MVS predicts that 1T-NbS2 [P-3m1, No. 164] ([11-20] axis strained uniaxially by -1%) has a theoretical bandgap energy of 0.00 eV. In experiments on unstrained NbS2 (phase not stated), the band gap is 0 eV (a metal, no gap).
HSE06 hybrid DFT gives Rb2Ga2As2O [C2/m, No. 12] (constrained to the Rb2In2As2O lattice) a threshold energy for strong absorption (10 per micrometer) of 2.119 eV, a R(589 nm) of 24.13 %, a 589 nm refractive index of 2.846, an imaginary part of the refractive index at 589 nm of 0.461, a 193 nm refractive index of 1.744 and an imaginary part of the refractive index at 193 nm of 1.918.
HISS gives NpSn3 [P4/mmm, No. 123] (+1.5% isotropic strain within the (100) plane) a theoretical bandgap energy of 0.00 eV. Measurements on unstrained NpSn3 (Pm-3m) find a band gap of 0 eV (a metal, no gap).
r2SCAN meta-GGA gives PdSn3 [Cmce, No. 64] (+0.5% isotropic strain within the (001) plane) a volume per atom of 23.2 A^3/atom. In experiments on unstrained PdSn3 (Cmce), the volume is 22.45 Å³/atom (diffraction).
WC gives K2LiCrH6 [P-3m1, No. 164] a lowest optical-branch frequency at the BZ center (negative for an imaginary mode) of 73.18 cm^-1.
DFT (PBEsol) gives Ca2ScCu4Ge3 [P-4m2, No. 115] a formation energy per atom of -0.41 eV atom⁻¹.
r2SCAN+D3(BJ) predicts that Bi4Ge3O12 [I4/mmm] (+3% uniaxial strain along [110]) has a unit-cell edge length a of 3.761 angstrom, a c-axis length of 32.10 angstrom, a volumetric mass density of 9.115 g/cm³, a mean nearest-neighbour distance of 2.003 angstrom, a distance from oxygen to the closest atom in its first coordination shell of 1.743 angstrom and a distance from O to its farthest first-shell neighbor of 2.280 angstrom. In experiments on unstrained Bi4Ge3O12 (phase not stated), the density is 7.13 g/cm³ (cubic).
GW (G₀W₀@r2SCAN) gives C3H5As3O8 [Cmc2_1, No. 36] a theoretical Eg^dir of 4.490 eV.
DFT (PBEsol) predicts that Co8Pt [I4/mmm, No. 139] has a formation energy per atom of 0.00 eV atom⁻¹.
optB88-vdW gives CoNiV4Se8 [P-1, No. 2] (P = 5 GPa) a density of states within about 0.4 eV of the Fermi energy of 0.742 states/eV per atom.
DFT (PBEsol) gives Zr4Pd3Au [Pm, No. 6] a volume per atom of 18.8 A^3/atom.
GAM gives MnIrCoAl [F-43m] a density of states within about 0.4 eV of the Fermi energy of 0.902 states/eV per atom, a spin polarization ratio near the Fermi energy of -4.48 % and a largest single-site spin moment (m_max) of 3.363 μB.
DFT (PBEsol) predicts that D019 Ni3Sn has a volumetric mass density of 9.851 g/cm³, a mean nearest-neighbour distance of 2.532 angstrom, a unit-cell edge length a of 5.231 angstrom, a c-axis length of 4.194 angstrom and an avg. NN distance at the Sn site (12 neighbors) of 2.619 angstrom. Experimentally, it has a = 5.294 Å (LT, Mg3Cd type, XRD).
r2SCAN meta-GGA predicts that LiAgPbSe2 [P2/c, No. 13] has an average electron effective mass of 0.34 m₀.
DFT (PBEsol) predicts that GdO2 [P4_2/mnm, No. 136] has a density of states within about 0.2 eV of the Fermi energy of 0.842 states/eV per atom, a spin polarization ratio near the Fermi energy of 99.92 %, a largest single-site spin moment (m_max) of 6.624 μB and an energy relative to the C2/m phase of 374.2 meV/atom.
r2SCAN meta-GGA predicts that PdSn4 [Ccce, No. 68] (+2% isotropic strain within the (001) plane) has a mean in-plane stress (negative in compression) of 1.051 GPa.